Computed values

WNb2TiC4 (R3m) was studied in PET-OMAD-S (machine-learned potential) (remark: without LO-TO splitting), where its highest zone-center phonon equals 691 cm-1. RhLaSi2 (Cmcm) was studied in MACE-MPA-0 (machine-learned potential) (remark: without LO-TO splitting), where its highest zone-center phonon equals 338 cm-1. Al5Co6Si (Cmmm) was studied in PBEsol (remark: without LO-TO splitting), where its highest zone-center phonon equals 402 cm-1. Within rev-vdW-DF2, Ga2SeS (P-3m1) (remark: without LO-TO splitting) is found to have a highest zone-center phonon of 329 cm-1. Experimentally, GaSe0.5S0.5 (alloy, layered hexagonal, P63/mmc) has a highest zone-centre phonon of 340 cm⁻¹ (Raman spectroscopy). Ru4AuGa5 (P4/mmm) was studied in PBEsol (remark: without LO-TO splitting), where its highest zone-center phonon equals 238 cm-1. Within SevenNet-0 (machine-learned potential), Co2IrRu3Nb2 (Pmm2) (remark: without LO-TO splitting) is found to have a highest zone-center phonon of 189 cm-1. SnMg2K4Si (Amm2) was studied in PBEsol (remark: without LO-TO splitting), where its highest zone-center phonon equals 356 cm-1. La2Pd6In (P-3m1) was studied in SevenNet-0 (machine-learned potential) (remark: without LO-TO splitting), where its highest zone-center phonon equals 184 cm-1. Within PET-OMat-S+D3(BJ) (machine-learned potential), TlRhNbLi (F-43m) (remark: without LO-TO splitting) is found to have a highest zone-center phonon of 394 cm-1. C22H19NOSe (P1) (at a pressure of 3 GPa) was studied in HSE06+D3(BJ) (remark: without LO-TO splitting), where its highest zone-center phonon equals 3267 cm-1. InCuAu2 (Pmmn) was studied in PBEsol (remark: without LO-TO splitting), where its highest zone-center phonon equals 173 cm-1. Within PET-OMat-S+D3(BJ) (machine-learned potential), Ga8Te5Se3 (Pm) (Pm site ordering, fraction of unlike pairs = 36%) (remark: without LO-TO splitting) is found to have a highest zone-center phonon of 285 cm-1. Within SevenNet-l3i5 (machine-learned potential), Ta3Si5C8 (P3m1) (remark: without LO-TO splitting) is found to have a highest zone-center phonon of 818 cm-1. Sc4IrAg2Zn (R-3m) was studied in PET-OMAD-S (machine-learned potential) (remark: without LO-TO splitting), where its highest zone-center phonon equals 243 cm-1. Within PET-OMat-S (machine-learned potential), Mg3FeLu4 (P4/mmm) (remark: without LO-TO splitting) is found to have a highest zone-center phonon of 207 cm-1. ZnNaRbTe2 (C2/c) was studied in MACE-MPA-0 (machine-learned potential) (remark: without LO-TO splitting), where its highest zone-center phonon equals 182 cm-1. RuCo3Ni4Ge4 (P3m1) was studied in MACE-MPA-0 (machine-learned potential) (remark: without LO-TO splitting), where its highest zone-center phonon equals 244 cm-1. La4CoBi2 (I4/mmm) was studied in PBEsol (remark: without LO-TO splitting), where its highest zone-center phonon equals 138 cm-1. Within rVV10, C24H15F6O8PSe8 (P-1) (remark: without LO-TO splitting) is found to have a highest zone-center phonon of 3451 cm-1. Within PET-OMAD-S (machine-learned potential), HgCuAgGeTe4 (I-4) (remark: without LO-TO splitting) is found to have a highest zone-center phonon of 212 cm-1. WSnBa2S6 (Pmn2_1) was studied in SevenNet-l3i5 (machine-learned potential) (remark: doubtful: it relaxed to a cell whose proportions differ from the given one's by over 8%; without LO-TO splitting), where its highest zone-center phonon equals 331 cm-1. C23H11F5O2S2 (P-1) (at 0.5 GPa) was studied in r2SCAN+D3(BJ) (remark: without LO-TO splitting), where its highest zone-center phonon equals 3274 cm-1. Within MACE-MPA-0 (machine-learned potential), HfFeF6 (R-3) (remark: without LO-TO splitting) is found to have a highest zone-center phonon of 612 cm-1. KLi3H4Se4 (P2) was studied in PET-OMAD-S (machine-learned potential) (remark: without LO-TO splitting), where its highest zone-center phonon equals 2257 cm-1.